First-principles data

formula	space group	system	functional	result	observed
LiLa2CuO4	P4/mmm	-	HSE06	calculated band gap 2.25 eV	-
intermetallic BaAuTl3	I4mm	-	r²SCAN	total magnetic moment per atom 0.00 μ_B/atom	-
calcium hafnium sulfide CaHfS3	Cmcm	-	PBEsol	D_calc 5.08 g/cm³	-
lanthanum protactinium oxide LaPaO4	R-3m	temperature: 300	r²SCAN	maximum directional lattice thermal conductivity at room temperature from the Boltzmann transport equation with r2SCAN 10.05 W/m-K; κ_lat along the lowest-conductivity axis (T = 300 K, BTE, r²SCAN) 9.33 W/m-K; κ_L,max/κ_L,min at room temperature (r2SCAN, BTE) 1.08; κ_L (avg., isotopically pure, 300 K, r2SCAN-BTE) 9.57 W/m-K; mean relative spectral width of the phonon modes at room temperature from Boltzmann transport theory at the r²SCAN level 1.9 %; r2SCAN BTE coherent share of κ_lat at room temperature 3 %	-
cesium tungsten oxide Cs4WO5	C2	-	r²SCAN	E_form -2.07 eV per atom	-
BaZn2ThO5	P4/mmm	-	r²SCAN	VB1–VB2 splitting at the VBM 0.15 eV; smallest splitting between the lowest and next conduction bands near the conduction band minimum 1.45 eV; minimum energy spacing between the highest and second-highest valence bands near the band edge 0.13 eV	-
mercury chloride Hg5Cl4	C2/m	-	r2SCAN+rVV10	E_form -0.64 eV per atom	-
BaCeB2O6	R-3	-	r²SCAN	E_form -3.10 eV per atom	-
yttrium bismuth vanadium oxide YBiV2O8	I-4	-	r²SCAN	calculated band gap 2.75 eV	Bi0.5Y0.5VO4 (alloy, I41/amd): band gap 2.7 eV (diffuse reflectance onset)
Bi2TiO5	Cmc21	-	r²SCAN	D_calc 7.30 g/cm³; formation energy ΔE_cp relative to the most competing phases 13 meV per atom; energy of cohesion 5.00 eV per atom	-
ordered Na0.5Li0.5CuTe	P21/m	-	HSE06	total magnetic moment per atom 0.00 μ_B/atom	-
intermetallic CsAu3	P6/mmm	-	r²SCAN	E_form -0.25 eV per atom	-
TiNd2O2Se3	C2221	-	r2SCAN, of the electrons alone, at long wavelengths	index of refraction (n) 2.830; birefringence δ 0.415	-
thallium chloride TlCl3	C2/m	-	r2SCAN+rVV10	D_calc 4.66 g/cm³; formation energy ΔE_cp relative to the most competing phases -95 meV per atom; energy of cohesion 2.51 eV per atom	density 4.7 g/cm³ (298 K), cohesive energy 2.23 eV per atom (heats of formation)
lithium gold nitride Li5AuN2	C2/m	-	r²SCAN	D_calc 4.81 g/cm³; formation energy ΔE_cp relative to the most competing phases 17 meV per atom; energy of cohesion 3.05 eV per atom	-
alpha-BiB3O6	C2	-	r²SCAN	electronic contribution to the dielectric constant 3.31; lowest Γ-point optical vibrational wavenumber 134 cm⁻¹; highest optical phonon frequency for q → 0 including the nonanalytic term 1526 cm⁻¹; mean infrared-active phonon frequency 181 cm⁻¹	electronic permittivity 2.9 (monoclinic, single crystal, along b, 300 K, polarized IR reflectivity)
intermetallic ScZrCuZn	F-43m	-	r²SCAN	atomic volume 17.8 Å3/atom	-
yttrium magnesium selenide Y2MgSe4	P2/m	-	r2SCAN+rVV10	D_calc 4.79 g/cm³; formation energy ΔE_cp relative to the most competing phases 46 meV per atom; energy of cohesion 4.98 eV per atom	-
intermetallic TaTc	Pm-3m	-	r²SCAN	electrical resistivity of a square nanowire 8 nm wide at room temperature (r2SCAN) 21.1 μΩ cm	-
intermetallic BaPbSn2	P4/mmm	-	r²SCAN	total magnetic moment per atom 0.00 μ_B/atom	-
rubidium mercury tin fluoride Rb2Hg3Sn2F12	C2/m	-	r2SCAN+rVV10 with independent particles and HSE06's gap, at 589 nm	refractive-index anisotropy Δn at 589 nm (when below the direct energy gap) 0.647; sub-direct-gap refractive index n(589 nm) 1.93	-
CaMgIn2	Fm-3m	-	HSE06	E_form -0.32 eV per atom	-
intermetallic ZrBi	Cmcm	-	r2SCAN+rVV10, from the optical spectrum	Drude plasma energy ħω_p 2.19 eV	-
PbB2O3F2	P31m	-	HSE06	calculated min. direct gap 6.94 eV	-
lithium thallium titanium selenide Li3TlTiSe4	R3m	-	r2SCAN+rVV10	atomic volume 26.3 Å3/atom	-
lanthanum iron nitride LaFeN2	P3121	-	r2SCANh	electronic band gap (r2SCANh hybrid meta-GGA) 2.26 eV; r²SCANh direct–fundamental gap difference 0.27 eV	-
KMgCO3F	P-6	-	r²SCAN	E_form -2.44 eV per atom	-
ordered TlI0.5Br0.5	P63/mmc	temperature: 300	self-consistent phonons (a learned potential corrected by PBEsol, on DFT's structure as the potential relaxed it when warm)	static frequency of the softest superlattice mode at room temperature from SCPH using an interatomic potential corrected to PBEsol 11 cm⁻¹; static frequency of the softest cell-doubling phonon at room temperature (SCPH, PBEsol-corrected potential) 12 cm⁻¹; static frequency of the lowest zone-centre optic mode at room temperature from SCPH using a potential corrected to PBEsol 22 cm⁻¹; σ^A(300 K) from SCPH with the geometry optimized by a PBEsol-corrected ML potential 0.48; V(300 K) from SCPH with a PBEsol-corrected MLIP 39.08 Å3/atom; SCPH phonon free energy at room temperature using a machine-learned potential corrected to PBEsol -117.3 meV per atom	-
intermetallic Hf4Al3	P6/mmm	-	r2SCAN+rVV10	ħω_p (largest principal component) 4.76 eV; plasma frequency anisotropy (ω_p,max − ω_p,min) 2.05 eV	-
tantalum iodide TaI5	Pnma	-	rev-vdW-DF2	calculated band gap 0.94 eV	-
BiSBr	Pnma	gap: own, wavelength: 589, thickness: 500	PBE+D3	calculated absorption onset relative to the band gap 0.42 eV; calculated Kane energy at the minimum direct band gap 0.00 eV; spread of the absorption onset energy E_onset between polarisations 0.17 eV; α(589 nm) 2.40 per μm; photovoltaic efficiency limit for an absorber thickness of 500 nm 18.3 %; real part of the complex refractive index at 589 nm 3.61	-
AcOCl	P4/nmm	-	r²SCAN	electronic contribution to the dielectric constant 3.80	-